First-principles data

According to RPBE, the (114) surface of Pd4GeSb in Pnma (slab: large) has a DFT (RPBE) adsorption energy for H* of -0.25 eV, a DFT (RPBE) adsorption energy for S* of -0.515 eV and a RPBE adsorption energy difference E_ads(H) − E_ads(S) of 0.26 eV. At the PET-MAD, on structures that it relaxed and DFT didn't level, the (11-20) facet of hexagonal Cu2ZrSn in P6_3/mmc, no. 194 (remark: on (11−20), with the saddle 0.46 eV below the gas) shows a dissociative adsorption barrier of gas-phase H2O (MLIP, on MLIP-relaxed structures) of 0.00 eV. According to r2SCAN+U, gahnite (ZnAl2O4) has a V/N of 9.4 A^3/atom. As measured, it has a volume of 9.46 Å³/atom (diffraction). At the r2SCAN level, rhombohedral Sr4SnO6 in R-3c, no. 167 shows a ΔHf of -2.74 eV atom⁻¹. According to r2SCAN, double perovskite Ba2NiMoO6 in Fm-3m, no. 225 has a ΔHf of -2.52 eV atom⁻¹. According to r2SCAN, Ti4BC3 in Pm-3m has a ΔHf of -0.81 eV atom⁻¹. According to r2SCAN+rVV10, the (110) facet of half-Heusler MgCuSb in F-43m, no. 216 has a γ_surf of 0.99 J/m^2. At the r2SCAN+rVV10 level, Ca2YW2O8(AsO4) in I41/a shows an elongation of the equilibrium crystal shape of 1, a flatness of the minimum-surface-energy crystal shape of 1.47, an area fraction of the dominant facet family in the Wulff shape of 36 %, an area-weighted mean surface energy from the Wulff construction of 0.96 J/m^2, an E_f of a 5 nm nanoparticle of -2.746 eV atom⁻¹ and a sphericity Ψ of the equilibrium particle shape of 0.912. At the r2SCAN level, rhombohedral BiCd3O6 in R-3, no. 148 shows a density ρ of 7.45 g/cm^3, an E_hull (compound itself excluded from the hull) of 80 meV/atom, a cohesive energy of 3.28 eV atom⁻¹ and an electronic density of states at the Fermi level N(EF) of 0.61 per eV per atom. According to r2SCAN, tetragonal VAu4 in I4/m, no. 87 has an elongation of the equilibrium crystal shape of 1.024, a flatness of the minimum-surface-energy crystal shape of 1, an area-weighted mean surface energy from the Wulff construction of 1.13 J/m^2, an E_f of a 5 nm nanoparticle of 0.065 eV atom⁻¹ and a sphericity Ψ of the equilibrium particle shape of 0.93. According to r2SCAN, helium in an interstitial position (He_i) in trigonal NiCuAl in P-3m1, no. 164 has a volume change on inserting one He atom of 10.7 Å^3 and a M_tot(host cell + one He atom) − M_tot(host cell) of 0.00 Bohr magnetons. According to the study of a defect (r2SCAN, against HSE06's band edges), interstitial H in Li2BeCl4 in Pnma has a defect formation energy (DFE) with EF at the center of the band gap, under defect-favoring growth conditions of 2.18 eV. At the r2SCAN level, rhombohedral Ba2NCl in R-3m, no. 166 shows an ε∞ (r2SCAN) of 4.73. At the HSE06 level, trirutile Cr2WO6 shows a ΔHf of -2.25 eV atom⁻¹. According to r2SCAN, Mo2NiB2 in Immm has a density ρ of 8.85 g/cm^3, an E_hull (compound itself excluded from the hull) of -24 meV/atom, a cohesive energy of 6.16 eV atom⁻¹ and an electronic density of states at the Fermi level N(EF) of 0.35 per eV per atom. Experimentally, it has a density of 8.4 g/cm³. According to r2SCAN+rVV10, without spin-orbit coupling, averaged at 300 K, over all directions, ilmenite-type NaBiO3 has an avg. mh* of 11.49 mₑ. According to r2SCAN+rVV10, MgCdZn2Te4 in I-42m has a V/N of 31.0 A^3/atom. According to r2SCAN, η-W3Fe3N has a density ρ of 14.13 g/cm^3, an E_hull (compound itself excluded from the hull) of 92 meV/atom, a cohesive energy of 6.14 eV atom⁻¹ and an electronic density of states at the Fermi level N(EF) of 0.75 per eV per atom. According to RPBE, the (110) surface of MgNi in Pm-3m (remark: on (110), C next to Mg and Ni, H to Ni) has a RPBE energy of CH4 fragments coadsorbed on neighboring sites of 0.38 eV. According to LDA, orthorhombic Hf3BN2 in Immm, no. 71 has a density ρ of 13.45 g/cm^3, an E_hull (compound itself excluded from the hull) of 47 meV/atom and an electronic density of states at the Fermi level N(EF) of 0.23 per eV per atom. According to r2SCAN+U, orthorhombic MnVO4 in Imma, no. 74 has a net magnetic moment μ of 0.00 μ_B/atom. At the r2SCAN+rVV10 level, Ag4Cd3Sn2Se9 in P1 (no spin) shows a V/N of 27.7 A^3/atom. According to r2SCAN, tetragonal PrPO4 in I4_1/amd, no. 141 has a bulk modulus of 134 GPa. According to r2SCAN+rVV10, Sr3Sn2Se7 in P21/c has a net magnetic moment μ of 0.00 μ_B/atom. At the r2SCAN+D4 level, the (001) facet of monoclinic Hf2Se3S3 in Pm, no. 6 shows a γ_surf of 0.12 J/m^2. According to r2SCAN, tetragonal Fe3Rh4Si in I4/mmm, no. 139 has a density ρ of 9.58 g/cm^3, an E_hull (compound itself excluded from the hull) of 19 meV/atom, a cohesive energy of 5.46 eV atom⁻¹ and an electronic density of states at the Fermi level N(EF) of 0.48 per eV per atom. According to r2SCAN, MgZr4N5 in I4/m has an elongation of the equilibrium crystal shape of 1.01, a flatness of the minimum-surface-energy crystal shape of 1, an area fraction of the dominant facet family in the Wulff shape of 67 %, an area-weighted mean surface energy from the Wulff construction of 1.55 J/m^2, an E_f of a 5 nm nanoparticle of -1.658 eV atom⁻¹ and a sphericity Ψ of the equilibrium particle shape of 0.81. At the DD-r2SCANH with spin-orbit coupling level, rhombohedral Ca4PtO6 in R-3c, no. 167 shows a calculated band gap Eg of 5.01 eV. At the r2SCAN+U level, orthorhombic Sr8Y3Cu8GaNb4O32 in Imm2, no. 44 shows a bulk modulus of 138 GPa. At the r2SCAN level, monoclinic HfTi3N in C2/m, no. 12 shows a ΔHf of -0.83 eV atom⁻¹. According to r2SCAN, hexagonal GaZr3N2 in P6_3/mmc, no. 194 has a modulus of rigidity of 114 GPa and a modulus of elasticity of 283 GPa. According to G0W0@r2SCAN (with r2SCAN's spin-orbit coupling added), monoclinic Mg2CdS3 in Cc, no. 9 has a calculated smallest direct gap from G0W0 with spin-orbit coupling of 4.30 eV and a calculated ΔEg (direct minus fundamental, SOC-corrected G0W0) of 0.00 eV.